Calculated properties

Formula	Space group	Method	Remark	Total magnetic moment per atom [μB per atom]	measured
ordered In₀.₀₆₂₅Ga₁.₇₅Al₀.₁₈₇₅O₃	P1	r2SCANh	-	0.00	-
Pt₃Ga	P4/mbm	DFT (r2SCAN)	-	0.00	-
CaV₄O₆	Cmcm	DFT (r2SCAN)	-	0.00	-
FeSi-type OsSi	P2₁3	r2SCANh	-	0.00	-
2H-AgCoO₂	P6₃/mmc	r2SCAN+rVV10	-	0.00	-
Ni₂CuB	C2/m	DFT (r2SCAN)	-	0.00	-
Lu2CTe	P63/mmc	r2SCAN+rVV10	-	0.00	-
Zr₂PS₂	R3̄m	r2SCAN+rVV10	-	0.00	-
La3CuGeSe7	P63	r2SCAN+rVV10	-	0.00	-
ordered In₀.₇₅Al₀.₂₅P	I4̄2m	r2SCAN+rVV10	-	0.00	-
Cs₂S₃	Cmc2₁	r2SCAN+rVV10	-	0.00	-
Cd₂Zn	Fm3̄m	DFT (r2SCAN)	-	0.00	-
Al₄(P₂S₆)₃	C2	r2SCAN+rVV10	-	0.00	-
SrGaSn	P6₃/mmc	DFT (PBEsol)	-	0.00	-
NdSbO₄	P2₁/c	hybrid DFT (HSE06)	4f moments left out	0.00	-
Pb₁₅CdO₁₆	Cm	HSE06+D3	-	0.00	-
La₂(CN₂)₃	R3̄c	DFT (r2SCAN)	-	0.00	-
LaCu₂Zn₉	I4₁/amd	DFT (r2SCAN)	-	0.00	-
Cs₈K₈Pb₁₅IrCl₄₈	P1	r2SCAN+rVV10	the magnetic order is undecided	0.01	-
MgSc₂O₄	Fd3̄m	DFT (r2SCAN)	-	0.00	-
Li2MnSnO4	I-4m2	DFT (r2SCAN)	-	0.00	-
BiInSeS₂	Pnma	DFT (r2SCAN)	-	0.00	-
wurtzite GaAs	P6₃mc	r2SCAN+rVV10	-	0.00	-
LuCo₄In	F4̄3m	DFT (r2SCAN)	-	1.07	saturation moment per atom 0.5717 μB (single crystal, 5 K, SQUID magnetometry)
Zn3Te2Se	Cc	hybrid DFT (HSE06)	-	0.00	-
beta-BBO (BaB₂O₄)	-	DFT (r2SCAN)	-	0.00	-
double perovskite Ba2ScNbO6	Fm-3m	r2SCAN+rVV10	-	0.00	-
FeZn₇	Pm3̄	DFT (r2SCAN)	-	0.00	-
Cd₂TeCl₃	P2₁/c	r2SCAN+D4	-	0.00	-
Ta₃Fe₈Al	P3m1	DFT (r2SCAN)	-	1.31	-
Cd24Be5SnSe30	C2	HSEsol	-	0.00	-
Sb₃PTe₆	P2₁/m	HSE06+D3	-	0.00	-